DFT results

compound & space group & case & functional & remark & result & expt. \\
\hline
Cu2InBS4 & I-42m & - & HSE06 & - & calculated energy gap 1.4 eV & - \\
ZnMnFe4O8 & F-43m & (100) surface & r2SCAN+U & may be polar & surface energy σ 1.4 J/m2 & - \\
La1 O6 Ru1 Sr1 Zn1 & Pc, monoclinic & - & r2SCAN & - & formation energy -2.4 eV/atom & - \\
Ca2 Ge1 O4 & Pnma, orthorhombic & - & r2SCAN0 & - & volume per atom 14 Å³/atom & volume 14.46 Å³/atom (295 K, diffraction) \\
Sn2 Te3 & Pnma, orthorhombic & temperature: 300 & Boltzmann equation in the hybrid HSE06+D3 & relaxed again to an a axis 10% shorter than its try's & average phonon linewidth-to-frequency ratio at 300 K from the Boltzmann transport equation with HSE06 3.16 %; κ_C/(κ_P + κ_C) at 300 K (phonon BTE, HSE06) 17.56 % & - \\
Cl1 Na1 O3 & P213, cubic & - & HSE06 & - & calculated min. direct gap 7.52 eV & - \\
Y2Zn3 & Immm & - & r2SCAN & - & calculated energy gap 0.0 eV & - \\
perovskite YTiO3 & Pnma, orthorhombic & - & r2SCAN+U & - & Λ_50 (r2SCAN+U phonon BTE, 300 K) 31.2 nm; Γ_4ph/Γ_total of heat-carrying phonons at 300 K (r2SCAN+U, BTE) 5.7 %; ratio of polycrystalline (50 nm grains) to single-crystal lattice thermal conductivity at 300 K in r2SCAN+U 61.3 % & - \\